Computed values

With r2SCAN+rVV10 shifted to the HSE06 gap, we obtain for triclinic C₄H₆AuClN₂ in P1̄ a long-wavelength refractive index of 1.83, an optical permittivity ε_opt of 3.35, a n(589 nm) of 1.87, an optical anisotropy Δn in the long-wavelength limit of 0.116, a Δn at 589 nm of 0.130 and a ν_d of 28.
With r2SCAN shifted to the HSE06 gap, we obtain for trigonal AgNaSiF₆ in P312 a long-wavelength refractive index of 1.41, an optical permittivity ε_opt of 1.99, a n(589 nm) of 1.42, an optical anisotropy Δn in the long-wavelength limit of 0.010, a Δn at 589 nm of 0.010 and a ν_d of 91.
Calculations on monoclinic Ca₄NdO₁₀B₃ in Cm with r2SCAN shifted to the HSE06 gap yield a long-wavelength refractive index of 1.72, an optical permittivity ε_opt of 2.95, a n(589 nm) of 1.74, an optical anisotropy Δn in the long-wavelength limit of 0.028, a Δn at 589 nm of 0.028 and a ν_d of 57.
With r2SCAN shifted to the HSE06 gap, we obtain for orthorhombic GaLa₂NaS₅ in Cmc2₁ a long-wavelength refractive index of 2.47, an optical permittivity ε_opt of 6.12, a n(589 nm) of 2.64, an optical anisotropy Δn in the long-wavelength limit of 0.078, a Δn at 589 nm of 0.070 and a photon energy at which the direct absorption coefficient reaches 1 μm⁻¹ of 2.55 eV.
With r2SCAN+rVV10 shifted to the HSE06 gap, we obtain for monoclinic C₄H₅CdN₂O₄P in P2₁/c a long-wavelength refractive index of 1.72, an optical permittivity ε_opt of 2.96, a n(589 nm) of 1.75, an optical anisotropy Δn in the long-wavelength limit of 0.121, a Δn at 589 nm of 0.136 and a ν_d of 30.
Calculations on triclinic V₆CuO₁₅ in P1 with r2SCAN+U shifted to the HSE06 gap yield a long-wavelength refractive index of 2.73, an optical permittivity ε_opt of 7.44, a n(589 nm) of 2.73, an optical anisotropy Δn in the long-wavelength limit of 0.311, a Δn at 589 nm of 1.048 and a photon energy at which the direct absorption coefficient reaches 1 μm⁻¹ of 0.88 eV.
Calculations on monoclinic Pu₃NiTl₂O₁₂ in C2/m with r2SCAN shifted to the HSE06 gap yield a long-wavelength refractive index of 2.36, an optical permittivity ε_opt of 5.59, a n(589 nm) of 2.70, an optical anisotropy Δn in the long-wavelength limit of 0.056, a Δn at 589 nm of 0.432 and a photon energy at which the direct absorption coefficient reaches 1 μm⁻¹ of 2.15 eV.
Experimentally, FeS2 (Pa-3) has a refractive index of 2.5 (pyrite type, at 496 nm) and an electronic permittivity of 21.32 (infrared reflectivity oscillator fit). Calculations on pyrite FeS₂ in Pa3̄ with r2SCAN shifted to the HSE06 gap yield a long-wavelength refractive index of 3.44, an optical permittivity ε_opt of 11.8, a n(589 nm) of 3.78, a photon energy at which the direct absorption coefficient reaches 1 μm⁻¹ of 2.88 eV, a calculated onset energy in excess of the band gap E_g of 0.65 eV and a photon energy at which the direct absorption coefficient reaches 10 μm⁻¹ of 3.14 eV.
Experiment gives TiCl3 (P63/mcm) a refractive index of 1.85 (at 700 nm, optical interference during film growth). With r2SCAN+U+rVV10 shifted to the HSE06 gap, we obtain for trigonal TiCl₃ in P3₁ a long-wavelength refractive index of 1.93, an optical permittivity ε_opt of 3.71, a n(589 nm) of 1.99, an optical anisotropy Δn in the long-wavelength limit of 0.053, a Δn at 589 nm of 0.066 and a photon energy at which the direct absorption coefficient reaches 1 μm⁻¹ of 2.78 eV.
With r2SCAN+rVV10 shifted to the HSE06 gap, we obtain for triclinic C₁₃H₁₀BrF₃N₂O₂ in P1̄ a long-wavelength refractive index of 1.78, an optical permittivity ε_opt of 3.17, a n(589 nm) of 1.85, an optical anisotropy Δn in the long-wavelength limit of 0.507, a Δn at 589 nm of 0.623 and a ν_d of 13.
Calculations on trigonal LaCaKCl₆ in P3̄1c with r2SCAN+rVV10 shifted to the HSE06 gap yield a long-wavelength refractive index of 1.62, an optical permittivity ε_opt of 2.62, a n(589 nm) of 1.64, an optical anisotropy Δn in the long-wavelength limit of 0.026, a Δn at 589 nm of 0.028 and a ν_d of 48.
With r2SCAN shifted to the HSE06 gap, we obtain for monoclinic PuMgF₅ in C2/c a long-wavelength refractive index of 1.46, an optical permittivity ε_opt of 2.14, a n(589 nm) of 1.47, an optical anisotropy Δn in the long-wavelength limit of 0.023, a Δn at 589 nm of 0.025 and a ν_d of 80.